Simulation summary

monoclinic Na₃Mn₂BiO₆ [No. 12], pressure: 10 GPa | CHGNet 0.3.0 (machine-learned potential) | atomic volume 11.4 Å³/atom
tetragonal SrCaTi₂O₆ [No. 121] | MACE-MPA-0 (machine-learned potential) | atomic volume 11.9 Å³/atom
wurtzite ZnTe [P63mc] | PBEsol | atomic volume 28.0 Å³/atom [experiment: volume 27.59 Å³/atom (diffraction)]
monoclinic GeSi₅ [No. 13], ε_biax = +1% in the (001) plane | PBEsol | atomic volume 20.7 Å³/atom
Rb2TaBr2I4 [I4/mmm] | SevenNet-l3i5 (machine-learned potential) | atomic volume 41.3 Å³/atom
rhombohedral NbCo₃Si₄ [No. 146] | GFN1-xTB (tight binding) | atomic volume 12.8 Å³/atom
monoclinic Mg₂SnCdTe₄ [No. 12] | PBEsol | atomic volume 27.5 Å³/atom
tetragonal Ta₈SeS₃ [No. 107], pressure: 3 GPa | LDA | atomic volume 16.1 Å³/atom
YbFe2O4 [C2/m] | PET-OMat-S (machine-learned potential) | atomic volume 12.7 Å³/atom [experiment: YbFe2O4 (R-3m): volume 12.33 Å³/atom (diffraction)]
calcite-type nickel carbonate, +1% uniaxial strain parallel to [11̄00] | PBEsol (remark: not the ground state) | atomic volume 8.8 Å³/atom [experiment: unstrained NiCO3 (R-3c): volume 9.05 Å³/atom (diffraction)]
tetragonal Zr₅WZn₂ [No. 139], ε_biax = -3% in the (110) plane | PBEsol | atomic volume 18.5 Å³/atom
tetragonal CoPt₇ [No. 139], ε_biax = -0.8% in the (001) plane | SevenNet-0 (machine-learned potential) | atomic volume 15.2 Å³/atom